Mn3Fe3Sn2 (P-6m2), +1% biaxial strain in the (0001) plane / DFT (PBEsol) / volume: 13.4 Å³/atom
Ni2AsBr (#115) / WC / volume: 17.8 Å³/atom
europium gallium oxide (Eu3GaO) (#221) / DFT (PBE) / volume: 24.3 Å³/atom
tungsten molybdenum oxide (W2MoO9) (#164), +2% (0001) biaxial strain / PET-OMat-S (machine-learned potential) / volume: 14.4 Å³/atom
NbWAl10 (P312), +1% biaxial strain in the (0001) plane / DFT (PBE) / volume: 16.2 Å³/atom
Au2Bi2PNCl2 (#160), external pressure of 1.5 GPa / vdW-DF-C09 / volume: 22.4 Å³/atom
monoclinic NaOH (#11), +3% [010] uniaxial strain / DFT (PBEsol) / volume: 10.7 Å³/atom [expt.: unstrained NaOH (P21/m): volume = 10.98 Å³/atom (diffraction)]
24R-SiC / MACE-MPA-0+D3(BJ) (machine-learned potential) / volume: 10.3 Å³/atom [expt.: volume = 10.37 Å³/atom (24-layer polytype, diffraction)]
RuCuGa2 intermetallic (#123), external pressure of 6 GPa / DFT-LDA / volume: 12.6 Å³/atom
potassium lanthanum zirconium oxide (KLaZr2O6) (#25), external pressure of 8 GPa / MACE-MPA-0 (machine-learned potential) / volume: 14.0 Å³/atom
ZnTe (P63mc), started as P63mc (form 2) / Stillinger-Weber (force field) / volume: 28.4 Å³/atom [expt.: ZnTe (F-43m): volume = 28.08 Å³/atom (diffraction)]
ordered AlP0.5Sb0.5 (#166) / DFT (PBEsol) / volume: 19.6 Å³/atom
ordered CdS0.25Se0.5Te0.25 (#25), +2% [010] uniaxial strain / PET-OMAD-S (machine-learned potential) / volume: 28.8 Å³/atom
Zn8S7Se (P3m1), +2% uniaxial strain along [0001] / PET-OMAD-S (machine-learned potential) / volume: 19.8 Å³/atom
Sr (Im-3m) / TPSS / volume: 53.7 Å³/atom [expt.: Sr (Fm-3m): volume = 56.32 Å³/atom (diffraction)]
Rb2Ag8Te3Se3 (Pmm2) / MACE-MPA-0 (machine-learned potential) / volume: 27.5 Å³/atom
NaZnP (P4/nmm) / DFT (PBEsol) / volume: 18.3 Å³/atom
AuAg2Cd intermetallic (#225) / PET-OMAD-S (machine-learned potential) / volume: 17.4 Å³/atom
cubic Mo4GaSe8 / MACE-MPA-0 (machine-learned potential) / volume: 21.0 Å³/atom [expt.: volume = 20.26 Å³/atom (diffraction)]
Al6Te2Se3S (#8) / PBE+D3(BJ) / volume: 26.3 Å³/atom
Ti2NbN3 (Immm) / PET-MAD-S 1.6 (machine-learned potential) / volume: 9.9 Å³/atom
BeBr2 (Ibam), -3.6% uniaxial strain along [001] / PET-OMat-S+D3(BJ) (machine-learned potential) / volume: 25.8 Å³/atom [expt.: unstrained BeBr2 (Ibam): volume = 26.77 Å³/atom (diffraction)]
MoSi2-type TaNi2, external pressure of 5 GPa / DFT (PBEsol) / volume: 12.5 Å³/atom [expt.: TaNi2 (I4/mmm) at ambient pressure: volume = 13.23 Å³/atom (diffraction)]
GeSi3C3Sn (P3m1) / DFT-LDA / volume: 13.6 Å³/atom
Fe5BiO8 (R-3m) / PBE+U / volume: 12.2 Å³/atom
barium lead titanium oxide (Ba2PbTiO6) (#25), -2.4% [100] uniaxial strain / r2SCAN meta-GGA / volume: 14.3 Å³/atom
wolframite-type ScTaO4 (P2/c), -0.8% biaxial strain in the (100) plane / DFT (PBEsol) / volume: 11.5 Å³/atom
ordered GaAs0.2Sb0.8 (#119), -1% (110) biaxial strain / DFT (PBE) / volume: 28.4 Å³/atom
Sn3SSe2 (#164), external pressure of 3 GPa / vdW-DF-C09 / volume: 25.1 Å³/atom
TaNbC2 (P4/mmm), -0.75% biaxial strain in the (110) plane / DFT (PBEsol) / volume: 10.8 Å³/atom
ordered Ga0.5In0.5P0.5Sb0.5 (#160) / DFT (PBEsol) / volume: 26.9 Å³/atom
titanium vanadium oxide (TiVO4) (#65), -0.8% (100) biaxial strain / DFT (PBEsol) / volume: 9.9 Å³/atom